* cubic MgPb₂TeO₆, +1.5% equibiaxial strain in (001), other strain components zero: PET-OMAD-S (machine-learned potential) softest optical mode frequency at q = 0 (negative if unstable) -144.9 cm⁻¹
* Mg3Zn5O8 [P3m1], +2% biaxial strain in the (11-20) plane: PBEsol V/N 12.1 Å^3/atom
* FePd₃Cu₃Al [P4̄m2, tetragonal]: PBE calculated energy band gap 0.00 eV
* Li₂MnTa₃O₈ [R3m, rhombohedral], uniaxial strain ∥ [0001]: +1%: rSCAN D(E) averaged from about 0.4 eV below to about 0.4 eV above E_F 0.274 states/eV per atom, spin polarisation near the Fermi level 7.96 %, max. atomic spin moment m_s 4.324 μ_B
* In₂GaSb₂As [P3m1, trigonal]: PET-OMat-S (machine-learned potential) formation energy per atom -0.12 eV atom⁻¹
* Mn3AlC [Pm-3m], spins ferromagnetic: r²SCAN D(E) averaged from about 0.4 eV below to about 0.4 eV above E_F 0.510 states/eV per atom, spin polarisation near the Fermi level -25.69 %, max. atomic spin moment m_s 2.703 μ_B; vs measured: Mn3AlC (perovskite type, Pm-3m): ordered moment = 1.25 μB (for Mn)
* HfO₂ [P4₂/nmc, tetragonal], -0.75% biaxial strain parallel to (001): PBE softest optical mode frequency at q = 0 (negative if unstable) 66.58 cm⁻¹, direction-averaged optical dielectric constant 5.017; vs measured: unstrained HfO2 (phase not stated): electronic permittivity = 4 (refractive index squared)
* CsICl₂ [R3̄m, rhombohedral]: PBEsol lattice parameter along the a axis 6.215 Å, c lattice constant 12.32 Å, D_calc 3.998 g/cm³, mean nearest-neighbour distance 2.809 Å, minimum first-shell distance around Cl 2.540 Å, longest Cl–X distance (X = first-shell neighbor) 2.540 Å; vs measured: a = 6.33, c = 12.21 Å (F5_1), density = 3.86 g/cm³
* Ir3RhAl4 [Im-3m]: PET-OMat-S (machine-learned potential) (remark: without LO-TO splitting) highest Γ-point phonon frequency 336 cm⁻¹
* YH2F [P4/mmm]: PBE formation energy per atom -1.62 eV atom⁻¹
* B₃NP₂ [Imm2, orthorhombic], +3% biaxial strain parallel to (100): GW (G0W0 from PBE) calculated smallest direct gap 1.627 eV
* CsCl-type IrAl, uniaxial strain ∥ [111]: -2%: MACE-MPA-0 (machine-learned potential) E(ε) − E(0) 6.402 meV atom⁻¹, uniaxial stress (+ tensile, − compressive) -7.783 GPa
* fluorite-type GeO₂: SevenNet-l3i5 (machine-learned potential) V/N 9.5 Å^3/atom; vs measured: GeO2 (P42/mnm): volume = 9.26 Å³/atom (diffraction)
* ZnAl2O4, sheet: PBE softest optical mode frequency at q = 0 (negative if unstable) 73.90 cm⁻¹
* In₂O [Pn3̄m, cubic]: WC D(E) averaged from about 0.2 eV below to about 0.2 eV above E_F 0.511 states/eV per atom
* Ag₆SiCrO₈ [R3, rhombohedral], same cell size and shape as Ag₆SiMoO₈: PBE (remark: doubtful) calculated energy band gap 0.98 eV
* Ti₄CN₃ [Cmmm, orthorhombic], uniaxial strain ∥ [001]: -0.8%: PBE longest C–X distance (X = first-shell neighbor) 2.120 Å, average lateral strain 0.182 %
* Na₂TaNbO₆ [R3, rhombohedral]: MACE-MPA-0 (machine-learned potential) Hill shear modulus 57.58 GPa, VRH Young's modulus 147.2 GPa, C11 208.3 GPa, C12 68.72 GPa, C13 64.09 GPa, C33 186.7 GPa
* SnWO₅ [I4mm, tetragonal]: PET-MAD-S 1.6 (machine-learned potential) (remark: without LO-TO splitting) highest Γ-point phonon frequency 1033 cm⁻¹
* Ba₃Pb₂ [P4₃2₁2, tetragonal]: PBE+D3(BJ) (remark: doubtful: the gap is so narrow that the bands may be inverted) directional harmonic mean hole mass ⟨1/m_h*⟩⁻¹ 0.706 mₑ
* antiperovskite Co₃InN: revPBE D(E) averaged from about 0.2 eV below to about 0.2 eV above E_F 0.564 states/eV per atom, spin polarisation near the Fermi level -43.75 %, max. atomic spin moment m_s 0.983 μ_B
* Li₂AsPS₆ [Cm, monoclinic], +3% equibiaxial strain in (100), other strain components zero: r²SCAN mean nearest-neighbour distance 2.168 Å, minimum first-shell distance around As 2.103 Å, longest As–X distance (X = first-shell neighbor) 2.266 Å
* Fe5Co6Pt [Pmmm]: PET-OMat-S (machine-learned potential) K_0 186 GPa
* Al₄TeSeS₂ [P3m1, trigonal], at a pressure of 1.5 GPa: GW (G0W0 from PBE) calculated energy band gap 1.22 eV
* Na₃Cl₂Br [P6̄m2, hexagonal], -3% biaxial strain parallel to (0001): PBEsol E(ε) − E(0) 7.263 meV atom⁻¹, avg. in-plane stress (+ = tension) -1.725 GPa
* Sr₃Ni₃SbAs₂ [I4₁md, tetragonal]: PBE lattice parameter along the a axis 4.333 Å, c lattice constant 43.50 Å
* anatase TiO₂, uniaxial strain ∥ [001]: -0.75%: PBE average lateral strain 0.223 %
* NbTe₂, 2D form, biaxial strain ε_∥ = +2.4%: PBEsol+SOC work function 5.14 eV
* Fe7W [Im-3m]: PBEsol magnetic moment 1.73 μB per atom
* 9R-BaGeO₃ [R3̄m, rhombohedral]: rigid-ion Morse (force field) V/N 13.2 Å^3/atom
* ZrSSe [P3m1, trigonal]: PBE+D3(BJ) Hill shear modulus 26.74 GPa, VRH Young's modulus 64.98 GPa, C11 123.9 GPa, C12 25.20 GPa, C13 9.42 GPa
* Hf4CO3 [Pmmm]: PBE D(E) averaged from about 0.2 eV below to about 0.2 eV above E_F 0.421 states/eV per atom